DFT results

In experiments on LaCrSb3 (Pbcm), the saturation moment per atom is 0.32 μB (orthorhombic Pbcm, single crystal, 2 K, magnetometry). lanthanum chromium triantimonide (Pbcm, orthorhombic) was studied in DFT-PBE, where its net spin moment equals 0.5 Bohr magnetons per atom. Ga4AlAsPSb3 (Cm) (+1.5% uniaxial strain along [001]) was studied in DFT-PBE, where its volume per atom equals 27 A^3/atom. Within rSCAN, NiCu$_{3}$Al$_{3}$ (Cm, monoclinic) (-2.25% uniaxial deformation along [010]) is found to have a calculated energy band gap of 0.0 eV. RhCoAl4 (P4/mmm) was studied in MACE-MPA-0 (machine-learned potential), where its frequency of the lowest Γ-point optical mode (negative values denote imaginary frequencies) equals 121.4 cm⁻¹. Within WC, HfZrSiN$_{3}$ (P3m1, trigonal) is found to have a N(E) within ~0.2 eV of E$_{F}$ of 0.340 states/eV per atom. ordered In$_{0.5}$GaAl$_{0.5}$O$_{3}$ (Cm, monoclinic) ((010) biaxial strain, ε = +1.5%) was studied in SevenNet-l3i5 (machine-learned potential), where its volume per atom equals 12 A^3/atom. In the lab, Ta2O5 (Amm2) shows a band gap of 4.0 eV (powder, diffuse reflectance). Within HSE06@PBE, tantalum pentoxide (I4/mmm, tetragonal) is found to have a calculated lowest direct bandgap of 3.476 eV. Sn3Si5 (C2/c) (-1.2% uniaxial strain along [100]) was studied in DFT-PBE, where its harmonic mean of the directional hole effective masses equals 0.132 m₀, its E$_{strain}$ equals 1.274 meV per atom and its σ$_{uniaxial}$ (tensile > 0) equals -1.317 GPa. Within RPBE, HfSi3O8 (P3m1) is found to have a calculated energy band gap of 4.9 eV. Within DFT-PBEsol, nickel diselenide (Pa$\bar{3}$, cubic) ((111) biaxial strain, ε = -3%) is found to have a N(E) within ~0.4 eV of E$_{F}$ of 0.572 states/eV per atom, an E$_{strain}$ of 18.48 meV per atom and an average in-plane normal stress (+ tensile, − compressive) of -6.096 GPa. Within BLYP, PbRu$_{2}$SnO$_{6}$ (P4/mmm, tetragonal) is found to have a DOS spin polarization near E$_{F}$ of -8.03 %. Within EAM (force field), TiTaCo$_{6}$ (P4/mmm, tetragonal) (-3% uniaxial deformation along [100]) is found to have an E$_{strain}$ of 3.547 meV per atom and a σ$_{uniaxial}$ (tensile > 0) of -2.895 GPa. zinc-blende SiGe (F-43m) (-0.75% biaxial strain in the (001) plane) was studied in DFT-PBEsol, where its frequency of the lowest Γ-point optical mode (negative values denote imaginary frequencies) equals 412.9 cm⁻¹. ordered Sc$_{0.5}$In$_{0.5}$N (I4$_{1}$/amd, tetragonal) was studied in LDA (VWN), where its harmonic mean of the directional hole effective masses equals 0.551 m₀. ordered CdS$_{0.5}$Se$_{0.5}$ (P3m1, trigonal) ((11$\bar{2}$0) biaxial strain, ε = +1.5%) was studied in MACE-MPA-0 (machine-learned potential), where its E$_{strain}$ equals 2.599 meV per atom and its average in-plane normal stress (+ tensile, − compressive) equals 0.995 GPa. In the lab, CsBr (Pm-3m) shows a highest zone-centre phonon of 76.39 cm⁻¹ (measured phonon dispersion). rock-salt cesium bromide (Fm$\bar{3}$m, cubic) was studied in DFT-PBEsol (remark: without LO-TO splitting), where its highest-frequency Γ mode without LO–TO splitting equals 73 cm⁻¹. Within DFT-HSE06, ordered NaAlS$_{0.5}$Se$_{1.5}$ (P3m1, trigonal) is found to have a calculated energy band gap of 0.7 eV. ordered W$_{0.5}$Mo$_{0.5}$S$_{1.5}$Se$_{0.5}$ (P3m1, trigonal) ((0001) biaxial strain, ε = +2.4%) was studied in PBE+D3(BJ), where its conduction-band effective mass equals 0.42 m₀. Within DFT (LDA), Ta3VO10 (Pm) is found to have a volume per atom of 16 A^3/atom. Within PBE+D3(BJ), antimony telluride (R$\bar{3}$m, rhombohedral) (4 GPa) is found to have a frequency of the lowest Γ-point optical mode (negative values denote imaginary frequencies) of 61.45 cm⁻¹. Within DFT-PBEsol, CsCl-type AuMg (remark: without LO-TO splitting) is found to have a highest-frequency Γ mode without LO–TO splitting of 206 cm⁻¹. BaCdF$_{4}$ (R$\bar{3}$m, rhombohedral) was studied in DFT-PBEsol, where its elastic constant C$_{33}$ equals 120.7 GPa, its elastic constant C$_{44}$ equals 30.17 GPa, its Voigt-Reuss-Hill Poisson ratio ν$_{VRH}$ equals 0.413, its longitudinal acoustic velocity (polycrystalline average) equals 4.222 km s⁻¹, its polycrystalline shear wave velocity equals 1.627 km s⁻¹ and its elastic Debye temperature θ$_{D}$ equals 216.9 K. Within DFT-PBEsol, Nb$_{4}$Co$_{7}$Ge$_{6}$ (Im$\bar{3}$m, cubic) is found to have a net spin moment of 0.3 Bohr magnetons per atom. Within PBE+D3(BJ), Ga2TeSe (Cm) is found to have a ΔE$_{f}$ of -0.4 eV atom⁻¹. Within DFT-PBE, ordered RuGe$_{0.5}$Si$_{0.5}$ (P2$_{1}$, monoclinic) (-0.75% uniaxial deformation along [010]) is found to have a frequency of the lowest Γ-point optical mode (negative values denote imaginary frequencies) of 131.6 cm⁻¹. CaAgVO$_{4}$ (Cmcm, orthorhombic) was studied in DFT-r2SCAN, where its net spin moment equals 0.0 Bohr magnetons per atom. TiWSi$_{4}$ (Amm2, orthorhombic) was studied in vdW-DF-cx, where its N(E) within ~0.2 eV of E$_{F}$ equals 0.546 states/eV per atom. HfPtS4 (P2/m) was studied in r²SCAN+rVV10 (remark: doubtful: it includes the strain energy of another functional's geometry), where its ΔE$_{f}$ equals -1.1 eV atom⁻¹. Within DFT-PBEsol, HfTiN2 (P4/mmm) (at 2 GPa) is found to have a calculated energy band gap of 0.0 eV. Fe$_{2}$PBr (R3m, rhombohedral) was studied in SevenNet-l3i5 (machine-learned potential), where its elastic constant C$_{44}$ equals 21.02 GPa, its Voigt-Reuss-Hill Poisson ratio ν$_{VRH}$ equals 0.340, its longitudinal acoustic velocity (polycrystalline average) equals 4.100 km s⁻¹, its polycrystalline shear wave velocity equals 2.018 km s⁻¹ and its elastic Debye temperature θ$_{D}$ equals 262.4 K. As measured, unstrained KBe2BO3F2 (R32) has an optical gap of 8.45 eV (UV absorption edge). KBe$_{2}$BO$_{3}$F$_{2}$ (R$\bar{3}$c, rhombohedral) (-1.2% uniaxial deformation along [0001]) was studied in DFT-PBEsol, where its calculated lowest direct bandgap equals 6.228 eV. In$_{2}$AlAs$_{2}$Sb (P3m1, trigonal) ((0001) biaxial strain, ε = -0.8%) was studied in DFT-PBEsol, where its calculated energy band gap equals 0.0 eV.